Computed values

## Sn2Si4C5Ge [Pm], Bi substitutional on Sn (4-fold site), 1/4 substitution
r2SCAN results
density of states within about 0.4 eV of the Fermi level: 0.128 states/eV per atom

## ordered Ta0.5Nb0.5C(11-20) slab [R-3m], 9.4 Å slab
PET-MAD-S 1.6 (machine-learned potential) results
surface energy: 3.43 J/m2

## ZnCdIn4O8 (zinc cadmium indium oxide) [F-43m]
MACE-MPA-0 (machine-learned potential) results
formation energy: -1.63 eV/atom

## ordered Hf0.5Zr0.5S2 [C2/m], 2D sheet, 1L nanosheet
PBE+D3(BJ) results
ionization potential: 6.36 eV

## vacancy-ordered double perovskite Rb2TeCl6 [Fm-3m]
PBE results
volume: 32.0 Å³/atom
expt.: volume = 29.77 Å³/atom (diffraction)

## ordered Sn0.5Ge0.5O2 [C2]
PBEsol results
mean distance from Ge to its 4 nearest neighbours: 1.757 Å

## InAlAsSb [P3m1], (11-20) surface, 8.6 Å film
HSEsol results
ionization potential: 5.47 eV

## SnHfO3 [R-3], sheet, 1 layer
r2SCAN+rVV10 results
ionization potential: 5.86 eV

## Rb2SnF6 [P-3m1], (11-20) surface, 9.3 Å film
HSE06 results
theoretical band gap: 7.09 eV

## ordered GeS0.4Te0.6 [Cm]
HSE06@PBE results
theoretical smallest direct gap: 0.720 eV

## marcasite-type CrSb2
PBEsol results
remark: not the ground state; doubtful: it relaxed to a cell whose proportions differ from the given one's by over 8%
magnetic moment: 0.67 μB/atom
expt.: CrSb2 (I4/mcm): saturation moment per atom = 0.4 μB (saturation moment)

## AlBP2 [P-4m2]
r2SCAN results
remark: doubtful: the cell and its end members may not have kept one structure
energy of mixing from BP and AlP in the F-43m structure: 278.7 meV/atom

## YSc2N3 (yttrium scandium nitride) [P-3m1], (10-10)-oriented surface, 11.2 Å slab
LDA results
density of states within about 0.2 eV of the Fermi level: 0.295 states/eV per atom

## SeS5 [P1]
PBE+D3(BJ) results
mean distance from S to its 2 nearest neighbours: 2.113 Å

## ordered AlP0.5As0.5 [R3m]
LDA results
electron effective mass: 0.34 m_e

## ordered Ga0.5Al0.5As [P3m1], Hg substitutional on Al, 1-in-9 doping, with -0.8% equibiaxial strain parallel to (0001)
WC results
remark: doubtful: it includes the strain energy of another functional's geometry
substitution energy: 1.42 eV